DFT results

crystal, case, theory, volume [Å³/atom], experiment
rock-salt RbF, -1% uniaxial deformation along [110], PET-OMat-S+D3(BJ) (machine-learned potential), 22.7, unstrained RbF (Fm-3m): volume = 22.43 Å³/atom (diffraction)